Calculated properties

According to PBE, Sb [P63/mmc] (remark: doubtful) has a density of states within about 0.2 eV of the Fermi energy of 0.464 states/eV per atom.
According to SevenNet-l3i5 (machine-learned potential), monoclinic ScIn2AlN4 [Cm] has a bulk modulus B of 139 GPa.
According to PET-OMat-S (machine-learned potential), trigonal ordered Cd0.5Zn0.5Se [P3m1] has a bulk modulus B of 49 GPa.
According to PET-OMat-S (machine-learned potential), rhombohedral ZrVCSi [R3m] (remark: without LO-TO splitting) has a highest Γ-point phonon frequency of 604 1/cm.
According to PBEsol, cubic AgCuCoSn [F-43m] has an E_form of 0.17 eV per atom.
At the GW (G₀W₀@PBE) level, rutile HfO2 [P42/mnm] shows a computed direct gap Eg,dir of 5.481 eV. In experiments on HfO2 (phase not stated), the smallest direct gap is 5.9 eV.
At the MACE-MPA-0 (machine-learned potential) level, trigonal Co3Ag2Cu [P3m1] ((0001)-plane biaxial strain: +1.6%, cell clamped out of plane) shows a strain-induced change in total energy of 7.056 meV atom⁻¹ and an average in-plane stress (tensile positive) of 4.899 GPa.
At the PBE level, orthorhombic Ta3WVC5 [Imm2] shows a density of states within about 0.2 eV of the Fermi energy of 0.447 states/eV per atom.
According to PBE0@PBE, monoclinic ZnSnO3 [C2/m] (pressurized to 3 GPa) has a computed direct gap Eg,dir of 3.210 eV. As measured, ZnSnO3 (R-3) at ambient pressure has an optical gap of 3.7 eV (at an unstated temperature, by optical absorption).
According to GFN1-xTB (tight binding), In2PAs [R3m] has a total energy with respect to the R-3m structure of 215.1 meV atom⁻¹.
According to LDA, BaPbZr2O6 [Pmm2] (+1.5% uniaxial strain along [001]) has a CBM effective mass of 0.65 m₀.
According to PET-OMat-S (machine-learned potential), trigonal Pd3Ni5Ge2Si2 [P3m1] has a cell volume per atom of 13.1 A^3/atom.
At the PET-OMAD-S (machine-learned potential) level, orthorhombic Hf4C3N [Cmmm] (uniaxial [100] strain of -1.5%) shows a strain-induced change in total energy of 3.357 meV atom⁻¹ and a uniaxial stress (+ tensile, − compressive) of -6.036 GPa.
At the PBEsol level, tetragonal AgAuO [P4/mmm] (pressurized to 2.5 GPa) shows a lowest zone-centre optic mode frequency (negative when imaginary) of -39.00 1/cm.
According to LDA, monoclinic AgAu5Sn2 [Pm] has a volumetric mass density of 15.26 g/cm^3, an average nearest-neighbor distance of 2.859 Å and an average distance from the Au site to its 12 nearest neighbors of 2.950 Å.
At the PBEsol level, orthorhombic ordered Sn0.375Si0.625 [Amm2] shows a lattice parameter along the a axis of 4.138 Å, a cell length b of 8.199 Å, a cell length c of 11.77 Å, a volumetric mass density of 4.131 g/cm^3 and an average nearest-neighbor distance of 2.466 Å.
At the HSE06@PBE level, monoclinic CdSnO3 [C2/m] shows a computed band gap of 2.23 eV. In the lab, CdSnO3 (Pnma) shows a band gap of 3.0 eV (powder).
According to PBEsol, HfZr2TiN4 [Cmme] has a density of states within about 0.4 eV of the Fermi energy of 0.349 states/eV per atom and a configurational energy (I4/mmm ordering taken as zero) of -6.377 meV atom⁻¹.
According to SCAN, rhombohedral ScAl2InO6 [R3] has a computed band gap of 3.90 eV.
According to GFN1-xTB (tight binding), Ga2InP2As [Imm2] has a lowest zone-centre optic mode frequency (negative when imaginary) of 53.67 1/cm.
At the MACE-MPA-0 (machine-learned potential) level, MnFePtCo [P4mm] shows an E_form of -0.12 eV per atom.
At the PBEsol level, orthorhombic MnFePd2 [Pmmm] shows a cell volume per atom of 13.5 A^3/atom.
At the PBEsol level, orthorhombic TiRuO4 [Pmn21] shows a first-shell O bond distance (max.) of 1.988 Å.
According to SevenNet-l3i5 (machine-learned potential), orthorhombic La4N2O3 [Pnnm] has a cell volume per atom of 17.7 A^3/atom.